Computed values

[PET-OMat-S (machine-learned potential)] MnAgGa (space group P6₃/mmc): average volume per atom = 16.0 Å³/atom
[PBEsol] La₄S₂TeSeH₄ (space group C2/m), (010) in-plane biaxial strain of -1.5%: average volume per atom = 18.4 Å³/atom
[PBEsol] ScInAl₂N₄ (space group I-4): average volume per atom = 12.5 Å³/atom
[LDA] alpha-V2O5 (space group Pmmn), +1.5% biaxial strain in the (100) plane (remark: doubtful: it relaxed to a cell whose proportions differ from the given one's by over 8%): average volume per atom = 11.9 Å³/atom; vs expt.: unstrained V2O5 (Pmmn): volume = 12.80 Å³/atom (292 K, diffraction)
[optPBE-vdW] SrMgSi (space group Pnma): average volume per atom = 25.5 Å³/atom
[PBEsol] Fe3Al (space group Fm-3m): average volume per atom = 11.3 Å³/atom
[BEEF-vdW] YPtPdIn (space group F-43m): average volume per atom = 20.0 Å³/atom
[r2SCAN+D3(BJ)] ordered Ta₀.₅Nb₀.₅F₄ (space group Cmmm): average volume per atom = 13.2 Å³/atom